Computed values

crystal	space group	system	lab value	theory	remark	result
C₇H₄BrNS	P2₁	at 3 gigapascals	-	rVV10	-	directional harmonic mean hole mass ⟨1/m_h*⟩⁻¹ 2.115 m₀
VSe (vanadium monoselenide)	P6₃/mmc	biaxial ε_∥ = +2.4%, (101̄0) plane	-	WC	not the ground state	density of states N(E) averaged over approximately E_F ± 0.2 eV 0.994 states/eV per atom; average Fermi velocity 2.129 10⁵ m/s; spin polarization ratio near the Fermi energy 59.36 %; max. atomic spin moment m_s 2.309 μB
Si5CSn4	R3m	at 1.5 GPa	-	DFT (PBEsol)	-	average volume per atom 22.8 Å^3/atom
Sn₂Te₃	R3̄m	biaxial ε_∥ = +2.4%, (0001) plane	-	rev-vdW-DF2	-	density of states N(E) averaged over approximately E_F ± 0.2 eV 0.567 states/eV per atom; mean in-plane normal stress in the tension-positive convention 0.630 GPa
ScY₂GaN₄	Cmmm	keeping the ScIn₂GaN₄ lattice	-	WC	-	calculated E_g 0.21 eV
vacancy-ordered double perovskite cesium platinum iodide	-	biaxial ε_∥ = -0.75%, (111) plane	unstrained Cs2PtI6 (Fm-3m): band gap = 1.3 eV (powder, experimental gap)	HSE06@PBE	-	calculated E_g 1.24 eV
TiIr4Cu	F-43m	-	-	DFT-LDA	-	average volume per atom 15.1 Å^3/atom
CrCu3	I4/mmm	on the lattice of CrAu3	-	hybrid DFT (HSE06)	-	net magnetization 0.00 μB/atom
BaPbSc4O8	F-43m	-	-	DFT (PBEsol)	-	calculated minimum direct energy gap 2.943 eV
Mn₄PdPtNi₄	P4/m	-	-	AM05	-	density of states N(E) averaged over approximately E_F ± 0.2 eV 0.647 states/eV per atom; spin polarization ratio near the Fermi energy 32.50 %; max. atomic spin moment m_s 3.445 μB
BaCaMn₄As₄	Pm	under biaxial strain of +2% in the (001) plane, other dimensions fixed	-	hybrid DFT (HSE06)	-	density of states N(E) averaged over approximately E_F ± 0.2 eV 0.116 states/eV per atom; max. atomic spin moment m_s 4.227 μB
TaTcIrAl	P4₂/mmc	-	-	DFT (r2SCAN)	-	density of states N(E) averaged over approximately E_F ± 0.2 eV 0.102 states/eV per atom
Sc6Zn6SnSi2	C2/m	-	-	hybrid DFT (HSE06)	doubtful: it includes the strain energy of another functional's geometry	ΔH_f -0.42 eV/atom
Mn₃NbZn₈	P3m1	at 5 gigapascals	-	DFT (r2SCAN)	-	calculated E_g 0.00 eV
RbLiRhF₆	P312	-	-	SevenNet-0 (machine-learned potential)	-	elastic modulus C44 10.97 GPa; isotropic Poisson ratio (VRH) 0.319; v_L (polycrystal) 3.432 km s⁻¹; v_t (polycrystal) 1.771 km s⁻¹; Debye temperature Θ_D from the average sound velocity 230.3 K
Ba4Au2BiP	Pmmm	-	-	DFT (PBEsol)	-	bulk modulus 39 GPa